Q: What does GAM give for cubic mercury lead selenide (Hg3PbSe4) (P-43m)?
A: The volume per atom is 35.4 Å³ per atom.

Task: estimate the GGA-PBEsol result for orthorhombic tungsten aluminum sulfide (WAlS4) (Cmmm).
Answer: lowest zone-centre optic mode frequency (negative when imaginary) -137.9 1/cm

Task: estimate the HSE result for trigonal ScGe2SbSe5 (P3m1).
Answer: D(E) averaged from about 0.2 eV below to about 0.2 eV above EF 0.106 states/eV per atom

Q: What does r²SCAN give for Pt (Fm-3m)?
A: The electron-phonon mass enhancement parameter λ is 0.678 and the mean free path of electrons at room temperature is 5.118 nm.
As measured, it has an electron–phonon coupling constant of 0.6 (empirical, from tunnelling, Tc and specific heat).

Q: What does MACE-MPA-0 (machine-learned potential) give for tetragonal Hf-Ti-Ag compound HfTiAg (P4/nmm)?
A: The lowest zone-centre optic mode frequency (negative when imaginary) is 62.60 1/cm.

Q: What does GGA-PBEsol give for trigonal lithium hexafluorosilicate (Li2SiF6) (P-31m)?
A: The lowest zone-centre optic mode frequency (negative when imaginary) is 147.9 1/cm, the orientationally averaged electronic relative permittivity εr,∞ is 2.080, the polarization-averaged long-wavelength refractive index is 1.442 and the ne − no is 0.001.

Task: estimate the GFN1-xTB (tight binding) result for triclinic Si5Ge3 (P1) (remark: without LO-TO splitting).
Answer: highest Γ-point phonon frequency 383 1/cm

Q: What does MACE-MPA-0 (machine-learned potential) give for monoclinic osmium selenide (Os2Se5) (C2/m)?
A: The bulk elastic modulus is 42 GPa.

Q: What does HSE give for BaZrO3 (R-3c)?
A: The volume per atom is 14.7 Å³ per atom.
Measurements on BaZrO3 (Pm-3m) find a volume of 14.73 Å³/atom (diffraction).

Q: What does r²SCAN+rVV10 give for hexagonal Y4C2SbP (P-6m2)?
A: The D(E) averaged from about 0.2 eV below to about 0.2 eV above EF is 0.306 states/eV per atom.

Task: estimate the PET-MAD-S 1.6 (machine-learned potential) result for rhombohedral scandium yttrium aluminum nitride (ScY2AlN4) (R-3m).
Answer: enthalpy of formation -1.78 eV per atom

Task: estimate the SevenNet-0+D3(BJ) (machine-learned potential) result for BaHfN2 (I-42d).
Answer: enthalpy of formation -1.40 eV per atom